Crystal	Symmetry	Case	Theory	Remark	Result	observed
ThVO4	I41/amd	(100) surface	r2SCAN	-	surface energy 0.70 J/m²	-
FePd7Be8	No. 221	-	r2SCAN	-	computed band gap 0.00 eV	-
BaZrSe2S	No. 62	-	r2SCAN+rVV10	-	volume 26.3 Å³ per atom	-
magnesium metaniobate	No. 143	-	HSE06	-	computed least direct gap 4.65 eV; computed band gap with spin-orbit coupling 4.55 eV	MgNb2O6 (Pbcn): optical gap = 4.2 eV (single crystal, 15 K, optical absorption edge)
YNiO(PO4)	No. 14	-	r2SCAN+U+rVV10	-	density 4.43 g/cm³	-
Fe3C-type Pd3Si	-	-	r2SCAN	-	density 9.94 g/cm³; energy above competing phases -52 meV/atom; cohesive energy 4.85 eV/atom; states at Fermi level 0.20 per eV per atom	density = 10.118 g/cm³ (X-ray)
Zn2Nb2Se5	P1	-	r2SCAN+rVV10	the magnetic order is undecided	largest atomic moment 1.13 μB; magnetisation 0.02 T; size of the spin polarisation at Fermi level 27 %; lead of parallel spins over the best other order 3 meV per magnetic atom	-
MgSi2P2S2	No. 43	-	diffusion Monte Carlo on cohesion (with LDA's fixed nodes, against r2SCAN)	-	correction by diffusion Monte Carlo to the cohesive energy -0.01 eV per atom	-
FeCuAl2	No. 123	double counting: fixed, kelvin: 600	r2SCAN+DMFT at 600 K with a fixed double counting	-	magnetic ions' share of the states at the poorer edge of the gap by DMFT, taken as 0 if there is no gap or a wide band sets it 0.00 %	-
Y2Pt3Si	No. 2	-	r2SCAN	-	formation energy -1.26 eV per atom	-
Cs2MoOCl5	No. 63	-	r2SCAN+U+rVV10	-	magnetic moment 0.00 μB per atom	-
Fr2RaSrBi2	No. 26	-	r2SCAN+rVV10	-	volume 49.6 Å³ per atom	-
La2Pd2S5	No. 12	-	r2SCAN+rVV10	-	volume 22.6 Å³ per atom	-
FeBi3	Pnma	(100) surface	r2SCAN+rVV10	-	work function 3.95 eV	-
Co3WN5	No. 156	-	r2SCAN	-	volume 10.2 Å³ per atom	-
CoHfS3	P-3m1	-	HSE06+D3	-	formation energy -1.31 eV per atom	-
FeP3N6	No. 72	-	r2SCAN+rVV10	-	largest atomic moment 0.89 μB; magnetisation 0.12 T	-
dithallium selenide	No. 194	-	r2SCAN+rVV10	-	exfoliation energy 21.0 meV/Å²; depth of a free layer's highest filled level below the vacuum's 4.82 eV; net moment of a free layer 0 μB per nm²; computed excess of a free layer's least direct gap over its band gap 0.19 eV; computed excess of a free layer's band gap over the crystal's 1.86 eV	-
MgCr(CO3)2	P-1	-	HSE06+D3	-	magnetic moment 0.00 μB per atom	-
copper iron diselenide	No. 122	-	r2SCAN	-	bulk modulus 71 GPa	-
Ba5Zr2P3	No. 139	-	r2SCAN	-	density 4.11 g/cm³; energy above competing phases 120 meV/atom; cohesive energy 4.04 eV/atom; states at Fermi level 0.43 per eV per atom	-
Cu2Al2O5	No. 33	-	r2SCAN	-	formation energy -2.07 eV per atom	-
CoPtGa2O6	Pnnm	-	HSE06	-	formation energy -1.43 eV per atom	-
BeMoN2	No. 186	-	r2SCAN	-	volume 8.8 Å³ per atom	-